First-principles data

According to OFR2, Sn2In3Pd4Sb in P3m1 has an E_f of -0.43 eV/atom.
According to HSE06, SnGe5Se12 in C2 (+2% uniaxial strain along [100]) has a calculated direct band gap of 2.567 eV.
At the HSE06 level, Hf2Mg2C in R-3m shows an average volume per atom of 19.9 Å^3/atom.
At the GFN1-xTB (tight binding) level, ordered Ge0.8Si0.2C in R3m shows a D(E) averaged from about 0.2 eV below to about 0.2 eV above EF of 0.172 states/eV per atom.
According to r2SCAN, SnNi9Fe2 in P4/mmm has a magnetic moment of 0.95 μ_B/atom.
According to LDA, CdNi2Co in P4/mmm has a magnetic moment of 0.62 μ_B/atom.
At the r2SCAN level, RhPbRbF6 in F-43m shows an effective mass of electrons of 0.93 m_0.
At the PBEsol level, Cu2PtSc3 in P4/mmm shows an elastic stiffness constant C33 of 158.1 GPa, an elastic stiffness constant C44 of 54.84 GPa, a Poisson's ratio (Hill) of 0.311, a longitudinal sound velocity vl (polycrystalline) of 4.857 km s⁻¹, a transverse acoustic velocity vT in polycrystalline form of 2.543 km s⁻¹ and a Debye temperature from elastic constants of 330.5 K.
At the Stillinger-Weber (force field) level, zinc-blende GaN (-0.8% uniaxial strain along [110]) shows an average volume per atom of 11.4 Å^3/atom. In experiments on unstrained GaN (P63mc), the volume is 11.52 Å³/atom (diffraction).
According to r2SCAN, ZrRhAs in P4/nmm has an E_f of -0.54 eV/atom.
According to r2SCAN, GaV2C in R-3m has a calculated Eg of 0.00 eV.
According to PBEsol, Ru2NiAl2 in I4mm (+1.2% uniaxial strain along [001]) has an average volume per atom of 12.7 Å^3/atom.
According to r2SCAN+D3(BJ), Al3GaP3As in P3m1 has an average volume per atom of 20.9 Å^3/atom.
According to r2SCAN, ordered In0.4Ga0.6P in Cm (+2.4% uniaxial strain along [010]) (remark: doubtful) has an effective mass of electrons of 0.10 m_0.
At the PBEsol level, GaV2S4 in I41/amd (+2% uniaxial strain along [110]) shows a lattice parameter a of 7.070 angstrom, a c lattice constant of 9.846 angstrom, a ρ_calc of 4.048 g/cc, an average nearest-neighbor distance of 2.321 angstrom, a smallest first-neighbour distance of vanadium of 2.406 angstrom and a maximum distance from V to its first-shell neighbors of 2.421 angstrom.
At the r2SCAN+rVV10 level, Ti2VSi3C6 in P3m1 shows a D(E) averaged from about 0.4 eV below to about 0.4 eV above EF of 0.276 states/eV per atom.
At the SevenNet-l3i5 (machine-learned potential) level, Rh3Cr2 in I4/mmm shows an average volume per atom of 13.5 Å^3/atom.
According to TM, PtNi2Cu3 in Amm2 (+3.38% shear strain between [001] and [100]) has a D(E) averaged from about 0.2 eV below to about 0.2 eV above EF of 0.718 states/eV per atom.
At the SCAN+rVV10 level, Fe2V3Nb3 in Fmmm (Fmmm order with 75% unlike pairs) (remark: doubtful: it includes the strain energy of another functional's geometry) shows an E_f of 0.07 eV/atom.
According to HISS, Sn2Ir5 in P4/mmm (remark: doubtful: it relaxed to a cell whose proportions differ from the given one's by over 8%) has a D(E) averaged from about 0.2 eV below to about 0.2 eV above EF of 0.549 states/eV per atom, an elastic stiffness constant C11 of 352.3 GPa, an elastic stiffness constant C12 of 156.0 GPa, an elastic stiffness constant C13 of 217.2 GPa, an elastic stiffness constant C33 of 183.6 GPa and an elastic stiffness constant C44 of 143.7 GPa.
At the BLYP level, SnAgRhMn in F-43m shows an E_f of 0.02 eV/atom.
According to r2SCAN, N-Nb2O5 (-2% biaxial strain in the (001) plane) has an effective mass of electrons of 0.77 m_0. Measurements on unstrained Nb2O5 (phase not stated) find an electron mass of 3 m_e (density-of-states).
At the MACE-MPA-0 (machine-learned potential) level, Mn2TaB in Cmcm shows an E_f of -0.48 eV/atom.
According to DD-r2SCANH, C3I3N3 in R-3c (at 4.5 GPa) has a calculated Eg of 3.69 eV.